Computed values

formula & space group & system & theory & remark & result & observed \\
\hline
LaPb3 & Pm-3m & at 8 GPa & DFT (PBEsol) & - & Poisson's ratio (Hill) 0.316; longitudinal sound speed in the polycrystalline material 3.413 km s⁻¹; v$_t$ (polycrystal) 1.771 km s⁻¹; Debye temperature (elastic) 199.2 K & - \\
B2 ScCu & Pm-3m & - & MACE-MPA-0 (machine-learned potential) & - & bulk modulus K 79 GPa & - \\
gallium aluminum phosphide Ga$_2$AlP$_3$ & P3m1 & - & PET-MAD-S 1.6 (machine-learned potential) & - & volume per atom 20.3 Å^3/atom & - \\
YInN2 & P-4m2 & - & DFT (PBEsol) & - & volume per atom 16.6 Å^3/atom & - \\
cubic GaP & - & at 1.5 GPa & DFT (PBEsol) & - & lattice parameter a 5.407 Å; calculated density 4.231 g cm⁻³; average nearest-neighbor distance 2.341 Å; shortest Ga–neighbor distance in the first coordination shell 2.341 Å; longest Ga–neighbour distance in the first coordination sphere 2.341 Å; volumetric strain -1.694 % & GaP (F-43m) at ambient pressure: density 4.13 g/cm³ (theoretical density); GaP (zincblende, F-43m) at ambient pressure: a = 5.449 Å \\
C54-TiSi$_2$ & - & at 4 GPa & DFT (PBEsol) & - & Debye temperature (elastic) 754.1 K & TiSi2 (Fddd) at ambient pressure: Debye temperature 727 K (single crystal, from elastic constants, Hill average of Nakamura's measured single-crystal elastic constants) \\
Ta2AgAl5 & P4/mmm & - & DFT (r2SCAN) & - & calculated density 7.725 g cm⁻³; average nearest-neighbor distance 2.751 Å; lattice parameter a 3.891 Å; unit cell dimension c 8.586 Å; mean distance d$_{avg}$ of the 12 nearest atoms from the Ag site 2.835 Å & - \\
fluorite-type SiO2 & Fm-3m & - & DFT (PBEsol) & - & energy relative to the rutile phase 1069 meV atom⁻¹ & - \\
w-BN & P63mc & at 3 GPa & DFT (PBEsol) & - & min. optical phonon freq. at Γ (imag. as negative) 468.6 1/cm; mean phonon thermal conductivity κ$_{ph}$ at a temperature of 300 K 749.6 W/(m·K); lattice thermal conductivity perpendicular to the c axis at 300 K 765.4 W/(m·K); κ$_L$,c(300 K) 718.1 W/(m·K); isotropic average of the lattice thermal conductivity tensor at 300 K in the absence of isotopic disorder 1387 W/(m·K) & BN (cubic, F-43m) at ambient pressure: thermal conductivity 6 W/(cm K) (300 K); BN (hexagonal (α-BN), P63/mmc) at ambient pressure: thermal conductivity 2.9 W/(m K) (along c); BN (hexagonal) at ambient pressure: thermal conductivity 390 W/(m K) (polycrystal, in the basal plane, 298 K, compression-annealed pyrolytic, 2.18 g/cm3, 2 deg mosaic spread, steady-state heat flow) \\
AlMo$_3$ intermetallic & P4/mmm & - & PET-MAD-S 1.6 (machine-learned potential) & without LO-TO splitting & highest-frequency Γ mode without LO–TO splitting 326 1/cm & - \\
ordered AlP$_{0.5}$As$_{0.5}$ & P3m1 & - & DFT (PBEsol) & - & min. optical phonon freq. at Γ (imag. as negative) 82.64 1/cm; mean phonon thermal conductivity κ$_{ph}$ at a temperature of 300 K 45.12 W/(m·K); lattice thermal conductivity perpendicular to the c axis at 300 K 49.95 W/(m·K); κ$_L$,c(300 K) 35.45 W/(m·K); isotropic average of the lattice thermal conductivity tensor at 300 K in the absence of isotopic disorder 45.12 W/(m·K) & - \\
NiWMoAl intermetallic & F$\bar{4}$3m & - & DFT (r2SCAN) & - & min. optical phonon freq. at Γ (imag. as negative) 181.3 1/cm & - \\